Pa2AsN2 [P-3m1]; DFT-r2SCAN; cell volume per atom: 17.9 Å^3/atom
In2Pb2Si2O9 [Pna21]; DFT-r2SCAN; cell volume per atom: 14.3 Å^3/atom [experimental value: volume = 14.01 Å³/atom (diffraction)]
Ni12As5 [I4/m]; DFT-r2SCAN; cell volume per atom: 11.9 Å^3/atom
Mn2(TeO3)Br2 [P21/m]; r2SCAN+U+rVV10; cell volume per atom: 18.7 Å^3/atom
Sn4Ni2EuCe [Amm2]; DFT-r2SCAN; cell volume per atom: 23.2 Å^3/atom
CaTa6C3S6 [C2/m]; DFT-r2SCAN; cell volume per atom: 17.1 Å^3/atom
SnZn3Au4Sr2 [P-4m2]; DFT-r2SCAN; cell volume per atom: 22.1 Å^3/atom
In2Au4MgLa [R-3m]; DFT-r2SCAN; cell volume per atom: 21.5 Å^3/atom
UTl2F6 [Immm]; r2SCAN+U; cell volume per atom: 19.0 Å^3/atom
IrNb8 [I4/mmm]; DFT-r2SCAN; cell volume per atom: 17.5 Å^3/atom
DyFe2B2 [I4/mmm]; DFT-r2SCAN; cell volume per atom: 11.8 Å^3/atom
Al2Pd3Ti4 [C2/m]; DFT-r2SCAN; cell volume per atom: 15.5 Å^3/atom
TiLiRb2Sb2 [Ibam]; r2SCAN+rVV10; cell volume per atom: 32.3 Å^3/atom
Lu3LaS6 [P21/m]; DFT-r2SCAN; cell volume per atom: 22.9 Å^3/atom
Ga3Pd2Rh3 [Immm]; DFT-r2SCAN; cell volume per atom: 14.0 Å^3/atom
RhSbSe3 [Pnma]; DFT-r2SCAN; cell volume per atom: 23.1 Å^3/atom
NiRuIr3 [P21/m]; DFT-r2SCAN; cell volume per atom: 13.4 Å^3/atom
AlRu5Ge4 [P4/mmm]; DFT-r2SCAN; cell volume per atom: 13.5 Å^3/atom
P2NHF4 [P21/c]; r2SCAN+rVV10; cell volume per atom: 13.7 Å^3/atom [experimental value: volume = 15.32 Å³/atom (diffraction)]
SrIn2Cl8 [P2/c]; r2SCAN+rVV10; cell volume per atom: 29.3 Å^3/atom
Al3Zn8Ag2 [P2/m]; DFT-r2SCAN; cell volume per atom: 15.9 Å^3/atom
Al5Ag5Mg2 [Pmmm]; DFT-r2SCAN; cell volume per atom: 18.3 Å^3/atom
Au2Ca [P6/mmm]; DFT-r2SCAN; cell volume per atom: 22.6 Å^3/atom [experimental value: Au2Ca (Imma): volume = 21.88 Å³/atom (diffraction)]
ScIrF6 [R-3]; DFT-r2SCAN; cell volume per atom: 13.5 Å^3/atom